{"formula": "S₃SeVW", "sg": "P3m1", "case": "pressurized to 2 GPa", "xc": "HSE06+D3(BJ)", "magnetic moment [μB per atom]": 0.17}
{"formula": "Fe₂K₆O₅", "sg": "Cm", "case": "[001] axis strained uniaxially by +1.6%", "xc": "PBEsol", "magnetic moment [μB per atom]": 0.00}
{"formula": "AlCo₄Ti₅", "sg": "P4/mmm", "xc": "rMS-RPBEl", "magnetic moment [μB per atom]": 0.37}
{"formula": "Fe₂Pd₂Pt₃", "sg": "C2/m", "case": "UUD spin structure", "xc": "LDA", "magnetic moment [μB per atom]": 0.30}
{"formula": "CoGaLuO₄", "sg": "Cm", "case": "pressurized to 12 GPa", "xc": "PBEsol", "magnetic moment [μB per atom]": 0.00}
{"formula": "AlMnNb", "sg": "P6₃/mmc", "case": "ferromagnetic", "xc": "r²SCAN", "magnetic moment [μB per atom]": 0.89}
{"formula": "Cr₂HgO₄", "sg": "I4₁/amd", "case": "-3% (100) biaxial strain, out-of-plane dimension fixed", "xc": "PBEsol", "magnetic moment [μB per atom]": 0.00}
{"formula": "NiPS₃", "sg": "C2/m", "case": "[100] axis strained uniaxially by +3%", "xc": "rev-vdW-DF2", "magnetic moment [μB per atom]": 0.00}
{"formula": "Co2PtPd", "sg": "P4/mmm", "case": "-1% uniaxial strain along [001]", "xc": "PBEsol", "magnetic moment [μB per atom]": 1.10}
{"formula": "InO₆Sc₂Ti", "sg": "R3", "xc": "LAK", "magnetic moment [μB per atom]": 0.10}
{"formula": "O₆TaTiV", "sg": "P4₂nm", "xc": "SCAN", "magnetic moment [μB per atom]": 0.22}
{"formula": "La4Ni3PtO10", "sg": "P-1", "case": "-3% biaxial strain in the (001) plane", "xc": "r²SCAN", "magnetic moment [μB per atom]": 0.22}
{"formula": "Ag₈Mn₃Nb", "sg": "P3m1", "case": "pressurized to 10 GPa", "xc": "PBEsol", "magnetic moment [μB per atom]": 0.90}
{"formula": "ScMnCo", "sg": "Amm2", "xc": "PBE", "magnetic moment [μB per atom]": 0.25}
{"formula": "hcp Co", "sg": "P63/mmc", "case": "spins up-down-up-down", "xc": "LDA", "magnetic moment [μB per atom]": 0.00, "measured": "Co (P63/mmc): saturation moment per atom = 1.71 μB"}
{"formula": "Fe₆PdPt", "sg": "Cm", "xc": "optPBE-vdW", "magnetic moment [μB per atom]": 2.03}
{"formula": "F₆FePt", "sg": "P-31c", "case": "↑↓↑↓ spin stacking of (0001) planes", "xc": "LDA", "magnetic moment [μB per atom]": 0.00}
{"formula": "CoGeF4", "sg": "C2/c", "case": "at 3 GPa", "xc": "HISS", "magnetic moment [μB per atom]": 0.50}
{"formula": "Mn2NiZnC", "sg": "P4/mmm", "case": "spins parallel", "xc": "LDA", "magnetic moment [μB per atom]": 0.77}
{"formula": "LuFe2", "sg": "Fd-3m", "xc": "r2SCAN+rVV10", "magnetic moment [μB per atom]": 1.18, "measured": "saturation moment per atom = 0.95 μB (lower end of the range 2.85-3.00 quoted from two earlier measurements)"}
{"formula": "La₂Mn₃Si₄Zn", "sg": "P-4m2", "xc": "r²SCAN", "magnetic moment [μB per atom]": 0.81}
{"formula": "Ti3Cr3CN5", "sg": "P3m1", "xc": "PBEsol", "magnetic moment [μB per atom]": 0.46}
{"formula": "ZrCo2Al", "sg": "Fm-3m", "case": "on the lattice of ZrCo2Ga", "xc": "rev-vdW-DF2+SOC", "magnetic moment [μB per atom]": 0.24, "measured": "unstrained ZrCo2Al (L2_1, Fm-3m): saturation moment per atom = 0.152 μB"}
{"formula": "Br₃Cs₂I₃Mo", "sg": "P-3m1", "case": "(0001)-plane biaxial strain: -1%", "xc": "PBEsol", "magnetic moment [μB per atom]": 0.22}